DFT-PBE run on ordered Al0.5In0.5P (P3m1, No. 156) finished: theoretical band gap = 0.0 eV; vs experiment: Al0.5In0.5P (alloy, F-43m): smallest direct gap 2.61 eV (film, 6e+17 carriers per cm³, p-type cladding layer in laser structure, photoreflectance)
DFT-PBEsol run on Ba2Ge (Pnma), +2% uniaxial strain along [100] finished: theoretical band gap = 0.0 eV
DFT-PBEsol run on Al2CdSe2Te2 (C2, No. 5), +1.5% (001) biaxial strain finished: theoretical band gap = 1.5 eV
DFT-r2SCAN run on Ti2SnSr3O9 (P-3m1, No. 164) finished: theoretical band gap = 3.1 eV
DFT (LDA) run on Al5RuW2 (P4/mmm, No. 123), sheared by +2.25% between the [100] and [001] axes finished: theoretical band gap = 0.0 eV
MS2 run on Al2PtTi (Pmn2_1, No. 31) finished: theoretical band gap = 0.0 eV
HSE06@PBE run on InAlAs2 (Pmn21), on the lattice of GaAlAs2 finished: theoretical band gap = 1.6 eV
PBE0@PBE run on stishovite (silica) (P4_2/mnm, No. 136) finished: theoretical band gap = 7.9 eV; vs experiment: optical gap 8.75 eV (single crystal, 290 K, optical absorption threshold)